First-principles data

Compound	Space group	expt.	Theory	Cell volume per atom [Å3/atom]
Sn3Te4	No. 65	-	r2SCAN	34
CaCeV2O8	No. 119	-	HSE06	14
NaPd2In4	P4/mmm	-	r2SCAN	21
MgZnO2	No. 33	-	r2SCAN	12
Ca3MgSe4	No. 123	-	r2SCAN+rVV10	25
CaGa2N2	No. 166	-	r2SCAN	13
fluorite-type platinum dialuminide	No. 225	volume = 17.20 Å³/atom (diffraction)	r2SCAN	17
Sr4SbAsO	P4/nmm	-	r2SCAN	29